Within r²SCAN+rVV10, FeMn2Pd2Ni3 (P2/m) (remark: not the ground state) is found to have an average volume per atom of 12.8 Å3/atom.
Within r2SCAN, Y₆As₅Bi (No. 12) is found to have an average volume per atom of 25.8 Å3/atom.
Ti₆VMoC₆N₂ (No. 6) was studied in PET-OMAD-S (machine-learned potential), where its average volume per atom equals 9.6 Å3/atom.
AgBiF₄ (No. 123) was studied in PBEsol, where its average volume per atom equals 15.0 Å3/atom.
Sc₂AsSb (No. 123) was studied in r²SCAN+SOC, where its average volume per atom equals 23.0 Å3/atom.
Ti₁₂Al₃CdP₂ (No. 174) was studied in rMS-RPBEl, where its average volume per atom equals 16.7 Å3/atom.
Ga₅N₂As₂Sb (No. 160) was studied in PBEsol, where its average volume per atom equals 18.8 Å3/atom.
Within SevenNet-0 (machine-learned potential), MnPt₄Co₃Ni (No. 44) is found to have an average volume per atom of 13.4 Å3/atom.
Within SevenNet-0+D3(BJ) (machine-learned potential), LaSb2O4Br (P4/mmm) is found to have an average volume per atom of 17.1 Å3/atom.
MgCdHg₂Se₄ (No. 99) was studied in r2SCAN, where its average volume per atom equals 23.0 Å3/atom.
Within HSE06, Ba4Se3Te (I4/mmm) is found to have an average volume per atom of 38.3 Å3/atom.
InAl₂P₂Sb (No. 119) was studied in PET-OMAD-S (machine-learned potential), where its average volume per atom equals 24.7 Å3/atom.
MnCo₃ (No. 187) was studied in PET-OMat-S (machine-learned potential), where its average volume per atom equals 10.6 Å3/atom.
LuWN₃ (No. 15) was studied in PBEsol, where its average volume per atom equals 14.5 Å3/atom.
Ta₂IrCo₂ (No. 127) was studied in PBEsol, where its average volume per atom equals 13.7 Å3/atom.
Within PET-OMat-S (machine-learned potential), Zn₄SeTeS₂ (No. 8) is found to have an average volume per atom of 23.3 Å3/atom.
Within PBEsol, CsKV₂N₄ (No. 119) is found to have an average volume per atom of 17.4 Å3/atom.
Sc₄TaP₃N₂ (No. 44) was studied in MACE-MPA-0 (machine-learned potential), where its average volume per atom equals 15.1 Å3/atom.
Within N12, Ca₂H₃F (No. 26) is found to have an average volume per atom of 11.8 Å3/atom.
Within r²SCAN+D3(BJ), ZrSnS₄ (No. 26) is found to have an average volume per atom of 23.2 Å3/atom.
Within r²SCAN+D3(BJ), Mg2SiO4 (P-3m1) is found to have an average volume per atom of 10.2 Å3/atom. Experiment gives Mg2SiO4 (Pnma) a volume of 10.37 Å³/atom (295 K, diffraction).
Sc₃NiCu₂ (No. 65) was studied in PBEsol, where its average volume per atom equals 16.1 Å3/atom.
Mo₃Cu (No. 223) was studied in EAM (force field), where its average volume per atom equals 15.5 Å3/atom.
PuOsB₄ (No. 65) was studied in r2SCAN (remark: not the ground state), where its average volume per atom equals 10.4 Å3/atom.